Calculated properties

MoN (P63/mmc), +0.8% biaxial strain in the (10-10) plane; DFT (r2SCAN); near-Fermi-level density of states (DOS, window half-width ≈ 0.2 eV): 0.374 states/eV per atom
Ti2VWMn4 (R-3m); DFT (r2SCAN) (remark: doubtful); near-Fermi-level density of states (DOS, window half-width ≈ 0.2 eV): 0.406 states/eV per atom; spin polarization around the Fermi energy: -56.65 %; highest spin moment of any atom: 0.765 μ_B
rock-salt SnSb (Fm-3m), +0.5% uniaxial strain along [001]; DFT-PBEsol; near-Fermi-level density of states (DOS, window half-width ≈ 0.2 eV): 0.450 states/eV per atom; avg. Fermi velocity v$_{F}$: 13.53 10⁵ m/s; E$_{strain}$: 0.321 meV atom⁻¹; longitudinal stress in uniaxial tension (+) or compression (−): 0.700 GPa
Mo$_{2}$Pt$_{3}$ (P-3m1, #164), on the lattice of Mo2Ru3; DFT-PBE; near-Fermi-level density of states (DOS, window half-width ≈ 0.2 eV): 1.310 states/eV per atom
MnNiZn$_{2}$ (P4/mmm, #123); r2SCAN+rVV10; near-Fermi-level density of states (DOS, window half-width ≈ 0.2 eV): 0.540 states/eV per atom; avg. Fermi velocity v$_{F}$: 4.647 10⁵ m/s; spin polarization around the Fermi energy: -48.74 %; highest spin moment of any atom: 3.177 μ_B
TaTiWMo (Pmmn, #59), -3% uniaxial strain along [100]; DFT-PBE; near-Fermi-level density of states (DOS, window half-width ≈ 0.2 eV): 1.001 states/eV per atom
NaTl-type LiZn (Fd-3m); RPBE; near-Fermi-level density of states (DOS, window half-width ≈ 0.2 eV): 0.325 states/eV per atom; avg. Fermi velocity v$_{F}$: 9.812 10⁵ m/s
Ti$_{3}$NbN$_{4}$ (I4/mmm, #139); DFT-PBE; near-Fermi-level density of states (DOS, window half-width ≈ 0.2 eV): 0.447 states/eV per atom
Ag3Cu3Sn2 (Pmm2); revTPSS; near-Fermi-level density of states (DOS, window half-width ≈ 0.2 eV): 0.272 states/eV per atom
sodium iron arsenide (P4/nmm, #129); MS2; near-Fermi-level density of states (DOS, window half-width ≈ 0.2 eV): 0.467 states/eV per atom
WO2 (P42/mnm), on the lattice of SnO2; DFT-PBEsol; near-Fermi-level density of states (DOS, window half-width ≈ 0.2 eV): 0.855 states/eV per atom
1T-tantalum disulfide; PBE+D3(BJ); near-Fermi-level density of states (DOS, window half-width ≈ 0.2 eV): 0.468 states/eV per atom; avg. Fermi velocity v$_{F}$: 5.560 10⁵ m/s; direction-averaged ω$_{p}$: 4.847 eV; Drude plasma frequency for light polarized in the basal plane: 5.662 eV; c-axis Drude plasma frequency: 2.523 eV; (ρλ)_avg over directions: 12.68 10⁻¹⁶ Ω m² [experiment: TaS2 (P63/mmc): plasma energy = 2.98 eV (single crystal, in the basal plane, in-plane reflectivity), plasma energy = 2.98 eV (roughly, in the basal plane, from the integrated optical conductivity, on a single crystal)]
Fe2Co2PtNi (P4/mmm); DFT-PBE; near-Fermi-level density of states (DOS, window half-width ≈ 0.2 eV): 0.888 states/eV per atom; spin polarization around the Fermi energy: -66.60 %; highest spin moment of any atom: 2.797 μ_B
Pt$_{3}$TeSe$_{5}$ (P31m, #157); rSCAN; near-Fermi-level density of states (DOS, window half-width ≈ 0.2 eV): 0.241 states/eV per atom
SnPtTe$_{4}$ (P-3m1, #164); DFT (LDA); near-Fermi-level density of states (DOS, window half-width ≈ 0.2 eV): 0.481 states/eV per atom
ZrTiS$_{2}$Se$_{2}$ (Pm, #6); DFT (LDA) (remark: doubtful); near-Fermi-level density of states (DOS, window half-width ≈ 0.2 eV): 0.153 states/eV per atom
Mn$_{2}$SSe (P-6m2, #187), +1% uniaxial strain along [1-100]; DFT-PBEsol (remark: doubtful); near-Fermi-level density of states (DOS, window half-width ≈ 0.2 eV): 0.198 states/eV per atom
IrCu (P-6m2, #187), +2.25% biaxial strain in the (0001) plane; DFT (r2SCAN); near-Fermi-level density of states (DOS, window half-width ≈ 0.2 eV): 1.278 states/eV per atom; avg. Fermi velocity v$_{F}$: 2.825 10⁵ m/s; E$_{strain}$: 20.31 meV atom⁻¹; average in-plane stress (σ$_{xx}$ + σ$_{yy}$)/2 (tensile > 0): 10.11 GPa
NiCdZn2O4 (Cm); DFT-PBE; near-Fermi-level density of states (DOS, window half-width ≈ 0.2 eV): 0.296 states/eV per atom; spin polarization around the Fermi energy: -95.15 %; highest spin moment of any atom: 1.553 μ_B
SrAlP (P4/nmm, #129); DFT (r2SCAN); near-Fermi-level density of states (DOS, window half-width ≈ 0.2 eV): 0.192 states/eV per atom
Ti2V2Mn2FeCo (P4mm), +2% uniaxial strain along [001]; AM05; near-Fermi-level density of states (DOS, window half-width ≈ 0.2 eV): 0.669 states/eV per atom; spin polarization around the Fermi energy: 18.44 %; highest spin moment of any atom: 0.387 μ_B
BaBi$_{2}$Pb (P4/mmm, #123); WC; near-Fermi-level density of states (DOS, window half-width ≈ 0.2 eV): 0.668 states/eV per atom
Hf$_{2}$ZrCP (R3m, #160); WC; near-Fermi-level density of states (DOS, window half-width ≈ 0.2 eV): 0.797 states/eV per atom
θ-tantalum nitride (P-6m2, #187), +2.4% uniaxial strain along [1-100], other dimensions held; r2SCAN+SOC; near-Fermi-level density of states (DOS, window half-width ≈ 0.2 eV): 0.017 states/eV per atom